Computed values

When BN (hexagonal, P63/mmc) is measured, the band gap is 6.4 eV (approximate). According to HSE06, w-BN [P63mc, #186] has a calculated energy gap of 6.69 eV.
Experiment gives unstrained TiN (Fm-3m) a volume of 9.51 Å³/atom (diffraction). According to PBEsol, osbornite (TiN) (uniaxial strain ε = +0.5% along [110]) has a volume of 9.3 Å^3/atom.
As measured, HgS (cinnabar (red), P3121) has a formation enthalpy of -13.9 kcal/mol. According to rev-vdW-DF2, HgS [I4/mmm] has a formation energy from the elements of -0.09 eV per atom.
According to PBE, CaZrPd4As2 [R-3m, #166] (under 2 GPa pressure) has an average DOS within approximately ±0.2 eV of the Fermi level of 0.146 states/eV per atom.
When HgTe (F-43m) is measured, the formation enthalpy is -7.6 kcal/mol, or -0.165 eV/atom (298 K). According to PBE, zinc-blende HgTe has a formation energy from the elements of -0.20 eV per atom.
According to r2SCAN, SrCaRu2O6 [Imm2, #44] (uniaxial strain ε = +0.75% along [100]) has a total magnetic moment per atom of 0.40 μB/atom.
At the LDA level, KTe2Se6 [R-3m] shows a volume of 32.2 Å^3/atom.
Measurements on PbSiO3 (alamosite, monoclinic, P2/c) find a density of 6.49 g/cm³. At the PBE level, PbSiO3 [R32, #155] shows a mass density of 7.791 g cm⁻³, an average nearest-neighbor distance of 1.965 Å, an a-axis length of 5.575 Å, a lattice parameter c of 13.46 Å and a mean distance d_avg of the 6 nearest atoms from the Si site of 1.881 Å.
According to MACE-MPA-0 (machine-learned potential), MgCd2HgSe4 [Pmm2, #25] has a frequency of the lowest Γ-point optical mode (negative values denote imaginary frequencies) of 25.85 cm⁻¹.
Experiment gives GaN (P63mc) a static permittivity of 9 (300 K). According to PBE, rock-salt GaN [Fm-3m, #225] has a static ε_r of 78.1.
According to LDA, SbBAs2 [P-3m1, #164] (remark: without LO-TO splitting) has a highest optical phonon frequency at Γ of 805 cm⁻¹.
At the PBEsol level, TaVS5 [Pm, #6] (under 6 GPa pressure) shows a maximum distance from S to its first-shell neighbors of 2.377 Å and a dilatation ΔV/V of -12.72 %.
At the r2SCAN level, BaSnZr2O6 [Pmm2, #25] shows a calculated energy gap of 3.15 eV.
According to SevenNet-l3i5 (machine-learned potential), InAl2As3 [P3m1, #156] has a frequency of the lowest Γ-point optical mode (negative values denote imaginary frequencies) of 52.39 cm⁻¹.
At the MACE-MPA-0+D3(BJ) (machine-learned potential) level, K3TaSb2O9 [P-3m1] shows a frequency of the lowest Γ-point optical mode (negative values denote imaginary frequencies) of 134.4 cm⁻¹.
At the PET-MAD-S 1.6 (machine-learned potential) level, cubic perovskite BaMoO3 [Pm-3m] (at 2 GPa) (remark: without LO-TO splitting) shows a highest optical phonon frequency at Γ of 533 cm⁻¹.
According to WC, Hf4C3N [Pm-3m, #221] (+2.4% (001) biaxial strain) has an average DOS within approximately ±0.2 eV of the Fermi level of 0.187 states/eV per atom.
At the PBEsol level, SrLaGaO4 [I4mm, #107] (+0.5% (110) biaxial strain) shows a hole effective mass (harmonic mean over directions) of 2.304 mₑ, an E_strain of 0.490 meV per atom and an average in-plane stress (σ_xx + σ_yy)/2 (tensile > 0) of 1.384 GPa.
According to revPBE+D3(BJ), ordered In0.5Ga0.5P [P-4m2, #115] has a hole effective mass (harmonic mean over directions) of 0.165 mₑ.
At the optB88-vdW level, ordered In0.75Al0.25N [Pm, #6] (+1.5% (100) biaxial strain) shows a hole effective mass (harmonic mean over directions) of 0.183 mₑ.
At the LDA level, Ga2Al2N3As [Cm, #8] shows a minimum distance from Al to its nearest neighbors of 1.935 Å and a maximum distance from Al to its first-shell neighbors of 2.092 Å.
According to HSEsol, a freestanding sheet of GeSnSSe3 (at the lattice parameters of TiSnSSe3) (remark: doubtful: the step to a band edge, which was taken from another method's bands, may not hold here) has a calculated energy gap of 0.54 eV.
At the GFN1-xTB (tight binding) level, ordered Ga0.2Al0.8P [Imm2, #44] shows an arithmetic mean of the Voigt and Reuss shear moduli of 37.68 GPa and a VRH Young's modulus of 95.23 GPa.
According to PBE+U, KBa2Co3O6 [Fmm2, #42] has a calculated gap between occupied and unoccupied bands at the sampled k-points (may overestimate the band gap, reported as 0 below 0.1 eV) of 0.56 eV.
According to optB88-vdW, ZrTa2N3 [P-3m1, #164] has a calculated energy gap of 0.00 eV.
According to r2SCAN, AlTaO4 [Cmc21, #36] ([001], [010] shear strain component = +4.5%) has an E_strain of 8.031 meV per atom and a shear component of the stress tensor of 4.781 GPa.
In experiments on CuInS2 (I-42d), the formation enthalpy is -221.7 kJ/mol, or -0.5744 eV/atom. According to PBE, CuInS2 [C2/m, #12] has a formation energy from the elements of -0.30 eV per atom.
According to PBE, Zn2ZrTiO6 [C2/m, #12] (-1% (001) biaxial strain) has a maximum distance from O to its first-shell neighbors of 2.184 Å and a lattice strain Δd/d_0 of the (001) planes of 0.822 %.
At the PBE level, a freestanding sheet of SnSSe (+0.75% in-plane uniaxial strain perpendicular to the shortest lattice vector) shows an a-axis length of 3.782 Å, a lattice constant b of 13.19 Å, an average nearest-neighbor distance of 2.648 Å, a geometric thickness (center to center of the outermost atoms) of 3.288 Å, a minimum distance from S to its nearest neighbors of 2.593 Å and a maximum distance from S to its first-shell neighbors of 2.626 Å.
At the PBEsol level, Al3B5N8 [Cm, #8] (uniaxial strain ε = +2% along [100]) shows a calculated direct band gap of 3.177 eV.
According to r2SCAN+D3(BJ), GaB7N8 [Imm2, #44] (under 1.5 GPa pressure) has an a-axis length of 2.574 Å, a lattice constant b of 25.66 Å, a lattice parameter c of 4.540 Å, a mass density of 2.852 g cm⁻³, an average nearest-neighbor distance of 1.474 Å and a minimum distance from Ga to its nearest neighbors of 1.642 Å.
At the GFN1-xTB (tight binding) level, SiGe [P3m1] (-0.75% biaxial strain in the (0001) plane) shows a frequency of the lowest Γ-point optical mode (negative values denote imaginary frequencies) of 56.61 cm⁻¹.